ordered Rb0.25K0.75NaS (space group I4mm), under +5.4% shear between [100] and [001]
functional: r²SCAN
mean nearest-neighbour (NN) spacing: 2.927 angstrom
minimum first-shell coordination distance d_min of S: 2.766 angstrom
first-shell S bond distance (max.): 3.502 angstrom

BN (space group P-6m2)
functional: RPA@r2SCAN
total energy with respect to the P63/mmc structure: 0.67 meV per atom

Cd2Hg4STe5 (space group P3m1)
functional: r²SCAN
remark: without LO-TO splitting
highest phonon wavenumber at q = 0 (without LO–TO splitting): 262 1/cm

Cd2Sn2As2BiSb (space group C2)
functional: r²SCAN
volume per atom: 32 Å³ per atom

Cu2B2S3Se (space group C2), +1% biaxial strain in the (001) plane
functional: HSE
computed electronic band gap: 2.6 eV

ZrTi2C (space group Cmmm)
functional: OFR2
volume per atom: 16 Å³ per atom

zinc-blende ZnS (space group F-43m), biaxially strained by +0.8% in the (110) plane
functional: GGA-PBEsol
computed smallest valence-to-conduction band gap at the same k-point: 1.993 eV
measured: unstrained ZnS (zinc-blende, F-43m): band gap = 3.67 eV (298 K, direct, optical absorption)

TaVIr6Al4 (space group I4/mmm), under uniaxial strain of -1.2% in the [001] direction
functional: SevenNet-0 (machine-learned potential)
volume per atom: 14 Å³ per atom

Ga3AlBAs5 (space group R3m)
functional: PET-MAD-S 1.6 (machine-learned potential)
remark: without LO-TO splitting
highest phonon wavenumber at q = 0 (without LO–TO splitting): 614 1/cm

FeNi2Cu (space group P4/mmm), lattice fixed to that of FePd2Cu
functional: GGA-PBEsol
net spin moment: 1.0 μB per atom

CaAlLaAg (space group P4mm)
functional: GGA-PBEsol
elastic constant C44: 31.99 GPa
Drude plasma energy ħω_p averaged over directions: 2.740 eV
in-plane Drude plasma frequency: 3.092 eV
Drude plasma energy ħω_p along the c axis: 1.845 eV
⟨ρλ⟩ (orientational average): 24.56 10⁻¹⁶ Ω m²
bulk resistivity × MFP, basal plane: 19.29 10⁻¹⁶ Ω m²

Ca2Ta2O7 (space group Fd-3m), -4.5% uniaxial strain along [111]
functional: WC
volume per atom: 13 Å³ per atom
measured: unstrained Ca2Ta2O7 (Fd-3m): volume = 12.67 Å³/atom (diffraction)

TiRu2Al (space group R-3m), lattice fixed to that of MnRu2Al
functional: AM05
mean density of states in a window of roughly ±0.4 eV centred on EF: 0.787 states/eV per atom

ordered Ga0.25Al0.75P0.75As0.25 (space group Amm2)
functional: AM05
ΔHf: -0.5 eV atom⁻¹

Sr2BeAs2 (space group Cmc2_1), lattice fixed to that of Sr2BeP2
functional: HSE
mean density of states in a window of roughly ±0.2 eV centred on EF: 0.034 states/eV per atom

ordered Zn0.5Cd0.5N6 (space group P1)
functional: PET-OMAD-S+D3(BJ) (machine-learned potential)
volume per atom: 15 Å³ per atom

Ba2SrSc (space group F-43m)
functional: MACE-MPA-0 (machine-learned potential)
lowest zone-center optical phonon frequency (negative if imaginary): 52.34 1/cm

BaPtSeO6 (space group P312)
functional: GGA-PBEsol
remark: without LO-TO splitting
highest phonon wavenumber at q = 0 (without LO–TO splitting): 685 1/cm

Rb2KInBr4 (space group P2/m), +2% strain along the [001] axis, no transverse cell relaxation
functional: r²SCAN
mean nearest-neighbour (NN) spacing: 3.376 angstrom
minimum first-shell coordination distance d_min of In: 3.360 angstrom
first-shell In bond distance (max.): 3.393 angstrom

ZrNbAl6 (space group Cmmm)
functional: MACE-MPA-0 (machine-learned potential)
ΔHf: -0.5 eV atom⁻¹

ordered BaScAs0.75P0.25 (space group I4mm)
functional: MACE-MPA-0 (machine-learned potential)
GH: 12.54 GPa
Young's modulus (Voigt–Reuss–Hill average): 33.60 GPa
maximum phonon frequency at Γ (simulation cell): 247.5 1/cm
mixing energy relative to BaScAs and BaScP in the P4/nmm structure: -5.310 meV per atom
Poisson's ratio (Hill): 0.340
aggregate compressional wave velocity VP: 3.576 km s⁻¹

ordered Sc0.5In0.5N (space group R3m)
functional: GGA-PBEsol
elastic constant C13: 90.63 GPa
elastic constant C33: 228.3 GPa
elastic constant C44: 35.02 GPa
Poisson's ratio (Hill): 0.354
aggregate compressional wave velocity VP: 6.202 km s⁻¹
transverse sound velocity vt of the polycrystalline aggregate: 2.946 km s⁻¹

Ba4CoCuO6 (space group C2/m)
functional: LDA
remark: doubtful: it includes the strain energy of another functional's geometry
mixing energy relative to Ba2CuO3 and Ba2CoO3 in the Immm structure: -18.08 meV per atom

HfNb2C3 (space group P-3m1)
functional: LAK
mean density of states in a window of roughly ±0.4 eV centred on EF: 0.260 states/eV per atom